Simulation summary

- ordered In0.5Al0.5Sb (space group R3m, rhombohedral), (11-20) surface plane, 6.8 Å film: DFT-PBE electron affinity 4.6 eV
- BiSbSeTe2 (space group R3m, rhombohedral), isolated sheet, 1 layer: PBE+D3 (remark: doubtful) electron affinity 4.4 eV
- ordered Hf0.5Zr0.5O2 (space group I4_1/a, tetragonal), (110) surface plane, 7.1 Å film: DFT-PBE electron affinity 2.1 eV
- SnTe (space group R-3m, rhombohedral), isolated sheet, 3 layers: HSEsol electron affinity 4.2 eV [experiment: SnTe (cubic, Fm-3m): electron affinity 4.5 eV (298 K)]
- InAlP2 (space group P3m1), (11-20) surface, 10.0 Å film: HSE06@PBE electron affinity 3.7 eV
- zinc-blende InSb (space group F-43m), (110) surface, 9.2 Å film: DFT-PBEsol electron affinity 3.9 eV [experiment: electron affinity 4.59 eV (single crystal, (110) face, photoelectric threshold minus gap)]
- LuTaO4 (space group P2/c), (001) surface, 5.2 Å film: DFT-PBE electron affinity 3.5 eV
- WSTe, sheet: DFT-r2SCAN (remark: doubtful) electron affinity 4.6 eV
- In2AlP2As (space group Imm2), (100) surface, 8.3 Å film: RPBE (remark: doubtful: the k-points may have missed a band edge, or a crossing of bands) electron affinity 3.7 eV
- ordered Ga0.6Al0.4P0.4As0.6 (space group R3m, rhombohedral), (11-20) surface plane, 6.0 Å film: PBE+D3 electron affinity 5.0 eV
- beta-Ga2O3 (space group C2/m), (100) surface, 6.0 Å film: PW91 electron affinity 4.9 eV [experiment: electron affinity 4 eV (single crystal, (100) face, photoemission spectroscopy)]
- Ge5Si (space group P3m1), (11-20) surface, 8.1 Å film, hydrogen-capped: DFT-HSE06 electron affinity 3.2 eV
- GaN3Sc2 (space group I4/mmm, tetragonal), (001) surface plane, 19.7 Å film: DFT-HSE06 electron affinity 2.7 eV
- Sn2GeSe6 (space group C2/m), sheet, 2 layers: HSE06@PBE electron affinity 5.4 eV
- W2Se3Te (space group C2/m), sheet, 1 layer: HSE06@PBE (remark: doubtful) electron affinity 3.3 eV
- ordered Hf0.5Zr0.5Se2, isolated sheet: optB88-vdW electron affinity 5.3 eV